According to DD-r2SCANH with spin-orbit coupling, AgLiO (I4/mmm) has a calculated energy gap of 2.92 eV.

Experiment gives KI (Fm-3m) a band gap of 6.3 eV (direct). At the r2SCAN+rVV10 level, KI (Pm-3m) shows a calculated energy gap of 4.07 eV.

According to r2SCAN+D4, bismuth scandium oxide (BiScO3) (R-3) has a calculated energy gap of 3.26 eV.

Experiment gives TaON (C2/m) an optical gap of 2.15 eV (roughly, at an unstated temperature). According to DFT-HSE06, gamma-tantalum oxide nitride has a calculated energy gap of 3.42 eV.

According to DFT-HSE06, Sc5AuCu4O10 (R-3m) has a calculated energy gap of 3.16 eV.

At the DFT-r2SCAN level, Hf11CaCs2N16 (P-3m1) (NM calculation) shows a calculated energy gap of 1.98 eV.

At the DFT-r2SCAN level, Pd2SrBa (Fm-3m) shows a calculated energy gap of 0.00 eV.

According to DFT-HSE06, Al5CuSe8 (F-43m) has a calculated energy gap of 1.67 eV.

At the DD-r2SCANH level, ScO(OH) (Pmn21) shows a calculated energy gap of 7.57 eV.

According to DFT-HSE06, BiTlF6 (R-3) has a calculated energy gap of 2.87 eV.

Measurements on GeS (Pnma) find a band gap of 1.7 eV (approximate value). At the DFT-HSE06 level, orthorhombic germanium(II) sulfide shows a calculated energy gap of 1.69 eV.

According to rev-vdW-DF2, thallous oxide (Tl2O) (R-3m) has a calculated energy gap of 0.42 eV.

According to DFT-HSE06, CaGa2O4 (Fd-3m) has a calculated energy gap of 4.55 eV.

At the DFT-r2SCAN level, Pd4Hg (I4/m) shows a calculated energy gap of 0.00 eV.

According to DFT-HSE06, Rb2Te2S (Cc) has a calculated energy gap of 1.36 eV.

Experiment gives GaSe (R3m) a band gap of 2.0 eV. At the HSE06+D3 level, gamma-gallium(II) selenide (R3m) shows a calculated energy gap of 1.73 eV.